{"formula": "tetragonal Ta2Co", "sg": "I4/mcm", "expt.": "volume = 15.49 Å³/atom (diffraction)", "xc": "vdW-DF3-opt2", "volume per atom [A^3/atom]": 15.2}